trigonal CdO<sub>2</sub>H<sub>2</sub> [P-3m1, No. 164]
functional: r2SCAN+D4
E<sub>f</sub>: -1.18 eV per atom
measured: formation enthalpy -560.7 kJ/mol (298 K, precipitate)

orthorhombic SeO<sub>2</sub> [Ama2, No. 40]
functional: r2SCAN
E<sub>f</sub>: -0.69 eV per atom
measured: SeO2 (P42/mbc): formation enthalpy -56.36 kcal/mol (291 K)

tetragonal ordered GeTe<sub>0.4</sub>S<sub>1.6</sub> [I-4, No. 82]
functional: r2SCAN
E<sub>f</sub>: -0.30 eV per atom

monoclinic BeB<sub>144</sub>O<sub>23</sub> [Cm, No. 8]
functional: r2SCAN
E<sub>f</sub>: -0.70 eV per atom

hexagonal AcCsTe<sub>2</sub> [P6<sub>3</sub>/mmc, No. 194]
functional: r2SCAN+rVV10
E<sub>f</sub>: -1.78 eV per atom

tetragonal MoHgO<sub>4</sub> [I4<sub>1</sub>/a, No. 88]
functional: r2SCAN+U
E<sub>f</sub>: -1.45 eV per atom

V5O9 [P-1]
functional: r2SCAN
E<sub>f</sub>: -2.57 eV per atom
measured: formation enthalpy -3393 kJ/mol (powder, 298.15 K, combustion calorimetry)

Cs2AgVSe4 [Fddd]
functional: r2SCAN+rVV10
E<sub>f</sub>: -1.05 eV per atom

orthorhombic ordered Sc<sub>0.5</sub>Al<sub>0.5</sub>N [Pna2<sub>1</sub>, No. 33]
functional: r2SCAN+rVV10
E<sub>f</sub>: -1.78 eV per atom

L12 Al<sub>3</sub>U, treated as non-magnetic
functional: r2SCAN
E<sub>f</sub>: -0.08 eV per atom
measured: Al3U (Pm-3m): formation enthalpy -27.3 kcal/mol (298 K)

tetragonal SnIn<sub>2</sub>ZnP<sub>4</sub> [I-42m, No. 121]
functional: r2SCAN
E<sub>f</sub>: -0.32 eV per atom

monoclinic Rb<sub>5</sub>Mn<sub>2</sub>O<sub>12</sub> [P2<sub>1</sub>/m, No. 11]
functional: r2SCAN
E<sub>f</sub>: -1.45 eV per atom

ZrIrSb [F-43m]
functional: r2SCAN+rVV10
E<sub>f</sub>: -1.09 eV per atom

tetragonal PdNi<sub>2</sub>Ta [I4/mmm, No. 139]
functional: r2SCAN
E<sub>f</sub>: -0.32 eV per atom

Zr5RuSb3 [P63/mcm]
functional: r2SCAN
E<sub>f</sub>: -0.72 eV per atom

cubic Zn<sub>2</sub>CoTi [F-43m, No. 216]
functional: r2SCAN
E<sub>f</sub>: -0.20 eV per atom